Compound  Symmetry  Case  Method  Result  measured
RhCuAl4  I422  -  PET-MAD-S 1.6 (machine-learned potential)  formation energy -0.43 eV per atom  -
HfTaSi2  R-3m  neutral Ta-on-Hf antisite, 28-atom cell  PBE  density of states within about 0.4 eV of the Fermi level 0.493 states/eV per atom  -
příbramite (CuSbSe2)  Pnma, no. 62  (010) slab, 8.1 Å film  r²SCAN  calculated band gap 0.57 eV  CuSbSe2 (Pnma): optical gap = 1.04 eV (taken as an indirect gap, at an unstated temperature, by diffuse reflectance, on a powder)
cubic perovskite CsCaCl3  Pm-3m  Na substituting for Ca, 1 in 7  LDA  lattice constant a 5.237 Å; mean distance from the doped site to its 6 nearest neighbours 2.624 Å; change in volume per atom -0.399 %  -